olivine-type Mg2GeSe4 by PBE+D3 -> a 13.367 Å, lattice parameter b 7.778 Å, lattice constant c 6.316 Å
H3PO4 (P21/c) by HSE06+D3 -> a 5.751 Å, lattice parameter b 4.761 Å, lattice constant c 11.566 Å, lattice parameter β 95.42 degrees
defect chalcopyrite HgGa2S4 by LAK -> a 5.668 Å, lattice constant c 10.387 Å; vs measured: a = 5.507, c = 10.23 Å (tetragonal)
Rb2Cu2TiS4 (P42/mcm) by r2SCANh -> a 5.598 Å, lattice constant c 13.282 Å; vs measured: a = 5.605, c = 13.154 Å (153 K, X-ray diffraction)
1T-NiTe2 (P-3m1) by r2SCAN+rVV10 -> a 3.850 Å, lattice constant c 5.288 Å; vs measured: a = 3.86, c = 5.28 Å (C6)
NaB3O5 (P21/c) by PBE0 -> a 9.100 Å, lattice parameter b 11.043 Å, lattice constant c 12.100 Å, lattice parameter β 90.97 degrees
spinel CdCr2O4 (Fd-3m) by PBEsol -> a 8.554 Å; vs measured: a = 8.567 Å (spinel)
LaPt (Cmcm) by PBE -> a 3.997 Å, lattice parameter b 11.179 Å, lattice constant c 4.579 Å; vs measured: a = 3.974, b = 11.037, c = 4.558 Å (on the paper's own axes)
TiNi austenite by vdW-DF-cx -> a 2.975 Å; vs measured: a = 3.02 Å (CsCl type)
CaB6 (Pm-3m) by HSE06 -> a 4.135 Å; vs measured: a = 4.144 Å (CaB6 type)
CrCl3 (C2/m) by vdW-DF2 -> a 6.153 Å, lattice parameter b 10.647 Å, lattice constant c 6.234 Å, lattice parameter β 108.70 degrees; vs measured: a = 5.958, b = 10.333, c = 6.11 Å (powder X-ray diffraction with Si standard, on the paper's own axes)
rock-salt ThC (Fm-3m) by revTPSS -> a 5.333 Å; vs measured: a = 5.338 Å (NaCl type)